DFT results

Within r2SCAN+D3(BJ), sulvanite-type Cu3TaSe4 [P-43m] (ε = +2.4% along [111], all other strain components zero) is found to have a lowest zone-centre optic mode frequency (negative when imaginary) of 74.44 cm⁻¹, an ε_∞ (isotropic average) of 6.649, a directionally averaged long-wavelength refractive index of 2.579 and a birefringence Δn (n_e − n_o) of 0.019.
Within GGA-PBEsol, Na3SbO4 [P-43n] is found to have a m_e* of 0.40 m0.
PbSnO3 [Amm2] was studied in PET-MAD-S 1.6 (machine-learned potential), where its average volume per atom equals 13.8 Å^3/atom. Measurements on PbSnO3 (Fd-3m) find a volume of 15.39 Å³/atom (diffraction).
InAlN2 [P3m1] (+0.5% uniaxial strain parallel to [0001]) was studied in GGA-PBE, where its lattice parameter a equals 3.337 Å, its c-axis length equals 16.52 Å, its calculated density equals 5.308 g/cm^3, its ⟨d_NN⟩ equals 1.984 Å, its shortest Al nearest-neighbour distance equals 1.887 Å and its maximum first-shell Al–neighbour separation r_max equals 2.007 Å.
Within optB88-vdW, ZrN [F-43m] is found to have a DOS within ~0.2 eV of E_F of 0.363 states/eV per atom and a ⟨v_F⟩ of 6.484 10⁵ m/s.
Sr2N [R-3m] (+2.4% uniaxial strain parallel to [0001]) was studied in PET-OMAD-S (machine-learned potential) (remark: without LO-TO splitting), where its highest optical phonon frequency at Γ equals 346 cm⁻¹.
Within HSE06@PBE, Cd4Se3S [P-43m] (+0.5% biaxial strain in the (001) plane) is found to have a calculated band-gap energy of 1.36 eV.
Fe5Co2PtNi2 [P4mm] was studied in GGA-PBEsol, where its DOS within ~0.2 eV of E_F equals 0.864 states/eV per atom, its electron spin polarization in an energy window around E_F equals -57.24 % and its max. atomic spin moment m_s equals 2.736 μB.
tetragonal SrSnO3 [I4/mcm] was studied in GGA-PBEsol, where its calculated band-gap energy equals 1.51 eV. In experiments on SrSnO3 (Pnma), the band gap is 4.16 eV.
LiV2O4 [Fd-3m] was studied in GGA-PBEsol, where its magnetic moment per atom equals 0.37 μB/atom.
Within GGA-PBEsol, Hf2ZrTiO8 [P-42m] ((001) biaxial strain, ε = +0.75%) is found to have an average volume per atom of 10.8 Å^3/atom.
Within PET-MAD-S 1.6+D3(BJ) (machine-learned potential), In4SeS3 [P3m1] is found to have a Hill-averaged shear modulus G_H of 16.45 GPa, an aggregate Young's modulus Y (VRH) of 42.14 GPa, an elastic stiffness c11 of 76.80 GPa, an elastic stiffness c12 of 29.21 GPa, an elastic stiffness c13 of 13.84 GPa and an elastic stiffness c33 of 41.02 GPa.
8H-SiC [P63mc] (+0.75% uniaxial strain along [11-20]) was studied in r²SCAN, where its m_e* equals 0.38 m0. As measured, unstrained SiC (phase not stated) has an electron mass of 0.6 m_e (mean value).
A sheet of ScVTe10 (+1.6% biaxial strain in its plane) was studied in GGA-PBE (remark: doubtful), where its workfunction equals 4.86 eV.
TiRe12Mn4Ru12 [I-43m] was studied in GGA-PBE, where its magnetic moment per atom equals 0.00 μB/atom.
TaWS2Se2 [P3m1] was studied in LDA+SOC, where its calculated band-gap energy equals 0.00 eV.
Within PET-OMat-S (machine-learned potential), hcp Re [P63/mmc] (-0.8% uniaxial strain along [1-100]) is found to have a lowest zone-centre optic mode frequency (negative when imaginary) of 103.9 cm⁻¹.
Within GGA-PBEsol, AsGaN2 [P3m1] is found to have a calculated density of 4.971 g/cm^3, a ⟨d_NN⟩ of 1.935 Å, a lattice parameter a of 3.134 Å, a c-axis length of 6.781 Å and an average of the 4 shortest interatomic distances from the As site of 2.312 Å.
BaSrHf2O6 [P4/mmm] (+1% uniaxial strain parallel to [010]) was studied in HSE, where its calculated E_g (direct) equals 5.396 eV.
Within PBE+D3(BJ), HfPtSe4 [P2/m] is found to have a calculated density of 8.509 g/cm^3, a ⟨d_NN⟩ of 2.575 Å, a lattice parameter a of 5.887 Å, a b lattice parameter of 3.741 Å, a c-axis length of 6.115 Å and a β angle of the conventional unit cell of 92.15 degrees.
Within SevenNet-l3i5 (machine-learned potential), CuZnSi2O6 [R3] is found to have a formation energy from the elements of -1.90 eV per atom.
KMgP [P4/nmm] was studied in WC, where its calculated band-gap energy equals 1.76 eV.
rock-salt TaC was studied in PW91 (remark: without LO-TO splitting), where its highest optical phonon frequency at Γ equals 538 cm⁻¹.
RbK2Mn2F7 [I4/mmm] (+1.5% biaxial strain in the (001) plane) was studied in GGA-PBE (remark: not the ground state), where its lowest zone-centre optic mode frequency (negative when imaginary) equals 55.67 cm⁻¹.